Formula; Symmetry; Case; experiment; Functional; Remark; Average volume per atom [Å3/atom]
rhombohedral ordered Zr0.25Ti0.75S2; R-3m; at p = 6 GPa; -; HISS; -; 18.8
orthorhombic IrB; Cmcm; -; -; DFT-LDA; -; 10.9
MgGeP2; I-42d; -; -; DFT-LDA; -; 21.5
Ag3PO4; P-3m1; +1% uniaxial strain along [11-20]; unstrained Ag3PO4 (P-43n): volume 13.68 Å³/atom (diffraction); r2SCAN+D4; -; 13.6
rhombohedral CuGePS; R3m; -; -; hybrid DFT (HSE06); -; 18.9
tetragonal KHCl2; I4/mcm; -; -; LAK; -; 22.6
trigonal GaSF; P3m1; -; -; vdW-DF-cx; -; 19.5
hexagonal Al3Pt2Y; P6/mmm; -; -; TPSS; -; 17.5
AlSiS3; P-31m; -; -; rev-vdW-DF2; -; 19.5
InGaAl2N3As; Cm; -; -; DFT (r2SCAN); -; 14.2
rhombohedral Ga5InP6; R3; -; -; DFT (PBEsol); -; 20.9
trigonal TlSbTeO6; P312; biaxially strained by -1% in the (0001) plane; -; MACE-MPA-0 (machine-learned potential); -; 17.1
Y4S5Te; C2/m; -; -; PET-OMAD-S (machine-learned potential); -; 26.4
tetragonal HgPb3S4; P4/mmm; -; -; HISS; -; 25.1
monoclinic Sn2Be2P3As; C2; -; -; DFT (r2SCAN); -; 20.4
orthorhombic NiAsS; Pmn2_1; -; NiAsS (P213): volume 15.28 Å³/atom (diffraction); DFT (r2SCAN); -; 15.7
Na2BrCl; P4/mmm; 3 + 3 superlattice; -; DFT (PBEsol); -; 24.0
tetragonal Y2AgAsTe2; I-4m2; -; -; mBEEF; -; 36.0
orthorhombic Zr4SiGe3Te2Se2; Fmm2; -; -; SG4; doubtful: it relaxed to a cell whose proportions differ from the given one's by over 8%; 19.7
orthorhombic Mg2BeO3; Imm2; -; -; DFT (r2SCAN); -; 10.0
monoclinic BiAl3Sb2O6; C2/m; -; -; DFT (r2SCAN); -; 13.1
tetragonal Al3AgRu4Ti2; P4mm; -; -; DFT (r2SCAN); -; 14.4
tetragonal Ti2CaSrN4; P4mm; -; -; PET-OMat-S (machine-learned potential); -; 14.2
tetragonal CoMo4Si; I422; -; -; DFT (r2SCAN); -; 14.1